First-principles data

[PET-MAD-S 1.6 (machine-learned potential)] hcp Cd (P63/mmc) (remark: doubtful: it relaxed to a cell whose proportions differ from the given one's by over 8%): cell volume per atom = 22.3 Å^3/atom [experiment: volume 21.59 Å³/atom (diffraction)]
[GGA-PBE] Mg2Zn2SeTe3 (R3m): cell volume per atom = 30.0 Å^3/atom
[SevenNet-0 (machine-learned potential)] ZnCd3Se2Te2 (P3m1): cell volume per atom = 31.4 Å^3/atom
[r²SCAN] KAsCO (R3m): cell volume per atom = 27.5 Å^3/atom
[LDA] Ga3AlN3Sb (P3m1): cell volume per atom = 14.5 Å^3/atom
[r2SCAN+D3(BJ)] WPtS2Te2 (P-6m2): cell volume per atom = 22.0 Å^3/atom
[GGA-PBE] PbBi (C2/m): cell volume per atom = 35.0 Å^3/atom
[GGA-PBEsol] Y3Sc2AlN6 (P3m1): cell volume per atom = 12.3 Å^3/atom
[r²SCAN] barium monoferrite (BaFe2S4) (I4/m), biaxially strained by +2.4% in the (001) plane: cell volume per atom = 23.9 Å^3/atom
[r²SCAN] luzonite Ga0.75Al0.25As: cell volume per atom = 22.9 Å^3/atom
[GFN1-xTB (tight binding)] Ga6P5As (P3m1), biaxially strained by +2% in the (0001) plane: cell volume per atom = 23.4 Å^3/atom
[PET-MAD-S 1.6 (machine-learned potential)] Ba2ZrTiO6 (P4mm), -2% uniaxial strain along [100]: cell volume per atom = 13.8 Å^3/atom